hexagonal BaGe2Sn3 (P6/mmm, #191) was studied in HISS+SOC, where its calculated bandgap equals 0.00 eV.
Within DFT-HSE06, tetragonal MgAg2SiS4 (P-42m, #111) is found to have a calculated bandgap of 2.36 eV.
Within DFT-HSE06, orthorhombic Ca2PF (Pmmn, #59) is found to have a calculated bandgap of 1.93 eV.
InAl7N5AsP2 (Pm) was studied in DFT-HSE06, where its calculated bandgap equals 0.35 eV.
Within MGGAC, rhombohedral Al2AsSb (R3m, #160) (-0.5% uniaxial strain parallel to [11-20]) is found to have a calculated bandgap of 1.57 eV.
Within DFT-HSE06, rhombohedral Sr2LiO2Br (R-3m, #166) is found to have a calculated bandgap of 4.39 eV.
tetragonal ZnCdO2 (P4/mmm, #123) (+2.4% uniaxial strain parallel to [001]) was studied in DFT-PBEsol, where its calculated bandgap equals 0.00 eV.
orthorhombic V5Si (Cmmm, #65) (at 1.5 GPa) was studied in PBEsol+DMFT, where its calculated bandgap equals 0.00 eV.
Experimentally, unstrained TaV2 (C-15, Fd-3m) has a band gap of 0 eV (a metal, no gap). TaV2 Laves phase (Fd-3m, #227) (-2% uniaxial strain parallel to [110]) was studied in DFT-r2SCAN, where its calculated bandgap equals 0.00 eV.
Measurements on Al0.5In0.5N (alloy, wurtzite, P63mc) find an optical gap of 2.56 eV (film, sputtered on sapphire, degenerate n-type 10^20-10^21 cm-3, Burstein-Moss shifted). Within TASK, trigonal InAlN2 (P3m1, #156) (+0.75% uniaxial strain parallel to [0001]) is found to have a calculated bandgap of 1.44 eV.
In the lab, LaGaO3 (orthorhombic perovskite, Pnma) shows a band gap of 4.4 eV. hexagonal LaGaO3 (P6_3/mmc, #194) was studied in DFT-r2SCAN, where its calculated bandgap equals 3.22 eV.
Measurements on Cd0.5Zn0.5S0.5Se0.5 (wurtzite, P63mc) find a band gap of 2.43 eV (film, 300 K, optical transmission). monoclinic ZnCdSSe (Cm, #8) was studied in M06-SX, where its calculated bandgap equals 2.20 eV.
Within DFT-r2SCAN, SrAg2Ge2 (I4/mmm) (on the lattice of SrNi2Ge2) is found to have a calculated bandgap of 0.00 eV.
TiRuRh2 (P4/mmm) was studied in DFT (LDA), where its calculated bandgap equals 0.00 eV.
trigonal InSnSb (P3m1, #156) (in the AuSnSb lattice) was studied in DFT-HSE06, where its calculated bandgap equals 0.00 eV.
tetragonal YMn2Sn2 (I4/mmm, #139) (in the YMn2Ge2 lattice) was studied in PBEsol+DMFT, where its calculated bandgap equals 0.00 eV.
Within DFT-PBEsol, rhombohedral Ba2AuSb (R-3m, #166) is found to have a calculated bandgap of 0.55 eV.
tetragonal Ag2HgSiSe4 (I-42m, #121) (+6.75% shear, axes [110] and [001]) was studied in HISS, where its calculated bandgap equals 1.28 eV.
Hf3Co3Ni3In2Ga (Imm2) was studied in DFT-PBEsol, where its calculated bandgap equals 0.00 eV.
TaMo6 (R-3m) (+1% biaxial strain in the (0001) plane) was studied in DFT-HSE06, where its calculated bandgap equals 0.00 eV.
orthorhombic BiAs3S6 (Pmc2_1, #26) was studied in DSH, where its calculated bandgap equals 1.61 eV.
Within OFR2, tetragonal TiCuAl2 (P4mm, #99) is found to have a calculated bandgap of 0.00 eV.
Within r2SCAN0, rhombohedral Cd2Hg2ZnSe5 (R3m, #160) ((10-10) plane strained biaxially by +2.4%) (remark: doubtful: the step to a band edge, which was taken from another method's bands, may not hold here) is found to have a calculated bandgap of 1.25 eV.
Experimentally, unstrained LaScO3 (Pnma) has a band gap of 6.0 eV (onset of optical conductivity). LaScO3 (R-3) (on the lattice of LaYO3) was studied in DFT-HSE06, where its calculated bandgap equals 5.31 eV.
In the lab, unstrained SiC (6H, P63mc) shows a band gap of 3.0 eV (UV-Vis-NIR transmission). orthorhombic SiC (I2_12_12_1, #24) (+1% (001) biaxial strain, out-of-plane dimension fixed) was studied in WC, where its calculated bandgap equals 0.00 eV.
monoclinic Mo2SeTe3 (Pm, #6) (-3% uniaxial strain parallel to [100]) was studied in HSE06+D3(BJ), where its calculated bandgap equals 0.00 eV.
rhombohedral PdAuO2 (R-3m, #166) (in the PdGaO2 lattice) was studied in DFT-PBEsol, where its calculated bandgap equals 0.00 eV.
monoclinic Mg3VO4 (P2/c, #13) ((100) plane strained biaxially by -2.4%) was studied in r2SCAN0, where its calculated bandgap equals 5.00 eV.
Within sX-LDA, tetragonal In4As2PSb (I-4, #82) ((001) plane strained biaxially by +1%) is found to have a calculated bandgap of 0.20 eV.
tetragonal ScZrCuZn (P4mm, #99) (in the ScZrAuZn lattice) was studied in DFT-HSE06, where its calculated bandgap equals 0.00 eV.
Within HSE12, tetragonal ScTiCuGa (P4mm, #99) is found to have a calculated bandgap of 0.00 eV.
monoclinic Ge2BiSbSe5 (Cm, #8) was studied in HISS, where its calculated bandgap equals 0.56 eV.